Simulation summary

| Crystal | Symmetry | System | Method | Remark | Result | measured |
|---|---|---|---|---|---|---|
| ScCu2InO4 | No. 164 | Cd replacing In (Cd_In), (0001)-oriented, in-plane biaxial strain of -1%, 1 of 4 sites doped | r2SCAN | - | substitution energy 1.98 eV | - |
| NiSi | No. 59 | (100) surface, 8.9 Å thick film | PBE | - | work function 4.76 eV | NiSi (Pnma): work function = 4.82 eV |
| Nb2CN | No. 59 | neutral vacancy on the N sublattice (V_N), 32 atoms/cell | r2SCAN | - | density of states within about 0.4 eV of the Fermi level 0.382 states/eV per atom | - |
| FePd | No. 194 | (10-10) surface, 9.3 Å thick film | MACE-MPA-0 (machine-learned potential) | - | surface energy 1.52 J/m² | - |
| NiBiP | Pca21 | (100) surface, 12.0 Å film | PBE | - | work function 4.08 eV | - |
| TiSnS3Se | No. 156 | neutral antisite Se on the Sn sublattice (Se_Sn), 24-atom simulation cell, with respect to the elemental phases | PET-OMAD-S+D3(BJ) (machine-learned potential) | - | formation energy 1.86 eV | - |
| ScVSiGe | No. 26 | (010) surface, 15.2 Å thick film | PBEsol | - | surface energy 2.09 J/m² | - |
| rock-salt TlBr | No. 225 | neutral vacancy on the Tl sublattice (V_Tl), Br-rich case, periodic cell with 32 atoms | PET-OMat-S (machine-learned potential) | - | formation energy -0.42 eV | - |
| Al2GaP2As | Imm2 | (010) surface, 5.9 Å film | PBEsol | - | ionization potential 5.25 eV | - |
| Ta2O5 | Cmmm | (010) surface, 6.5 Å film | PBEsol | - | ionization potential 5.65 eV | - |
| berndtite (SnS2) | No. 164 | free-standing 2D crystal, layer count 3 | PBE0@PBE | - | calculated smallest direct gap 3.222 eV | bulk SnS2 (P-3m1): smallest direct gap = 2.88 eV (optical measurement) |
| WN | No. 186 | - | PBE | - | volume 11.9 Å³ per atom | WN (P-6m2): volume = 10.23 Å³/atom (diffraction) |
| ScNbGa2 | No. 123 | (110) surface, 10.2 Å thick film | PBEsol | - | work function 3.76 eV | - |
| BaSrZnAs2 | P3m1 | - | PBE+D3(BJ) | doubtful | density of states within about 0.2 eV of the Fermi level 0.151 states/eV per atom | - |
| TiN | - | (001) surface, 14.7 Å thick film | PBE | doubtful: it includes the strain energy of another functional's geometry | surface energy 1.17 J/m² | - |
| matlockite-type BaFCl | No. 129 | - | PBEsol | - | lattice constant a 4.365 Å; lattice constant c 7.202 Å | a = 4.391 Å (PbFCl type) |
| TaW2 | Fmmm | (001) surface, 6.8 Å film | r2SCAN | doubtful: it includes the strain energy of another functional's geometry | surface energy 3.61 J/m² | - |
| corundum-type In2O3 | No. 167 | (0001) surface, 7.3 Å thick film | HSE06@PBE | - | electron affinity 4.90 eV | In2O3 (Ia-3): electron affinity = 4.5 eV |
| spinel Fe2GeO4 | - | - | LDA | - | density of states within about 0.4 eV of the Fermi level 0.467 states/eV per atom; spin polarisation near the Fermi level -89.81 %; largest spin moment on one atom 3.514 μB | ordered moment = 3 μB (for Fe, give or take 0.1, in a non-coplanar order with six propagation vectors, by neutron diffraction, on a single crystal) |
| 2H-SiC | P63mc | (11-20) surface, 7.7 Å film, hydrogen-capped | PBE | - | distance between the film's outermost nuclei other than H 6.146 Å; shortest distance between two atoms other than H 1.876 Å | - |
| ordered Hf0.5Zr0.5O2 | No. 88 | (110) surface, 5.4 Å thick film | PBE | - | mean distance to the nearest neighbour 2.066 Å; distance between the film's outermost nuclei 4.778 Å; shortest distance between two atoms 1.950 Å | - |
| PbSi2Ge2C5 | No. 160 | - | GFN1-xTB (tight binding) | - | hole mass (harmonic mean over directions) 1.044 m_e; energy of mixing from PbSi4C5 and PbGe4C5 in the R3m structure -39.61 meV/atom | - |
| ordered LuTa0.5Nb0.5O4 | No. 3 | neutral vacancy on the Lu sublattice (V_Lu) (site 2 of 2), 24 atoms/cell | PBE | - | net spin moment of the cell 3.002 μB; largest spin moment on one atom 0.431 μB | - |
| CaBi2 | No. 63 | (001) surface, 9.1 Å thick film | r2SCAN+rVV10 | doubtful | density of states within about 0.2 eV of the Fermi level 0.484 states/eV per atom | - |
| Hf3Se5S | P31m | sheet, 1 layer | r2SCAN+D3(BJ) | - | ionization potential 6.01 eV | - |
| NiAl | No. 198 | (001) surface, 6.9 Å thick film | PBE | - | density of states within about 0.2 eV of the Fermi level 0.499 states/eV per atom | - |
| Al2B2SbP3 | No. 42 | - | PBEsol | - | formation energy -0.06 eV per atom | - |
| SiO2 | P6222 | - | PBE+D3 | - | calculated band gap 5.75 eV | SiO2 (phase not stated): band gap = 9.0 eV (indirect) |
| WHfO4 | P-421m | - | PBE | - | volume 12.2 Å³ per atom | - |
| Tl3AsSe2S | Cm | (010) surface, 4.8 Å film | PBEsol | - | electron affinity 2.80 eV | - |
| MnCoFe4O8 | No. 216 | - | LDA (VWN) | doubtful: it includes the strain energy of another functional's geometry | energy of mixing from CoFe2O4 and MnFe2O4 in the Fd-3m structure -69.88 meV/atom | - |
| ZrTa2C3 | No. 164 | neutral vacancy on the Ta sublattice (V_Ta), 24 atoms/cell | PBE | - | density of states within about 0.4 eV of the Fermi level 0.258 states/eV per atom | - |